DFT results

γ-Nb4N3 (I4/mmm) by r²SCAN → volume per atom 11.9 Å^3/atom
NaCaPdH4 (I4mm) by r²SCAN → volume per atom 11.4 Å^3/atom
Pb2MgTeO6 (R-3) by HSE → volume per atom 12.7 Å^3/atom [lab value: Pb2MgTeO6 (Fm-3m): volume 12.79 Å³/atom (diffraction)]
AlGe3Si6 (I-4m2) by r²SCAN → volume per atom 21.3 Å^3/atom
LuAuSn (F-43m) by r²SCAN → total magnetic moment per atom 0.00 Bohr magnetons per atom
Ba2NaN (P-3m1) by r2SCAN+rVV10, from the optical spectrum → plasma frequency of the conduction electrons 2.78 eV
BaMoO4 (I41/amd) by r²SCAN → ε∞ 2.99, minimum optical phonon frequency at q = 0 56 cm-1, max. Gamma-point phonon frequency (incl. LO/TO splitting) 927 cm-1
SnCl2F2 (P2/c) by r²SCAN → Vzz(Cl) 26.03 10²¹ V/m², asymmetry parameter of the electric field gradient at the chlorine site 0.07, ν_NQR(³⁵Cl) 25.73 MHz, ³⁵Cl nuclear quadrupole coupling constant 51.42 MHz
Li2GeWO6 (P312) by r²SCAN → total magnetic moment per atom 0.00 Bohr magnetons per atom
CsGeF3 (R3m) by r²SCAN → ρ_calc 4.09 g/cm^3, formation energy ΔEcp relative to the most competing phases 98 meV/atom, cohesive energy of the solid 4.06 eV atom⁻¹
NiAs-type BaO (P63/mmc) by a calculation of effective masses (r2SCAN on HSE06's structure, without spin-orbit coupling) → average hole effective mass 1.215 m_0, electron density-of-states effective mass 1.267 m_0, smallest principal value of the conduction-band effective mass tensor 0.499 m_0, heaviest principal electron mass 0.633 m_0, energy of the next band above the CBM at the same k-point, relative to the CBM 2.44 eV, hole DOS mass 3.083 m_0 [lab value: BaO (phase not stated): electron mass 0.59 m_e (600 K, Hall mobility)]
MoMgTe2Br2 (P3m1) by r²SCAN → electron density-of-states effective mass 2.12 m_0, smallest principal value of the conduction-band effective mass tensor 0.53 m_0, energy of the next band above the CBM at the same k-point, relative to the CBM 1.23 eV, hole DOS mass 2.42 m_0, mh* along the lightest direction 0.71 m_0, hole effective mass in the heaviest direction 29.88 m_0
YAs2O4Cl (P2/c) by r2SCAN+D4 → total magnetic moment per atom 0.00 Bohr magnetons per atom
Pb2Mg2Ba (I4/mmm) by r²SCAN → flat-surface absorptance averaged over the solar spectrum 48 %, −ε′/ε″ (532 nm) 0.00, reflectance at 532 nm 53 %, light transmittance τv of a layer of thickness 10 nm under daylight illumination 24 %, variation of reflectance R with polarisation at 532 nm 11 points
NaGeAsTe3 (P3m1) by HSE → computed smallest direct gap 1.07 eV
TaYBa2O6 (I4/m), temperature: 300 by r²SCAN → lattice thermal conductivity along the most conductive direction at 300 K (BTE, r2SCAN) 1.86 W/(m·K), isotopically pure average lattice thermal conductivity at 300 K (r2SCAN, BTE) 1.73 W/(m·K), four-phonon contribution to the total scattering rate of heat-carrying phonons at 300 K (BTE, r2SCAN) 17 %, Λ at κ_cum/κL = 0.5 (r2SCAN phonon BTE, 300 K) 1.5 nm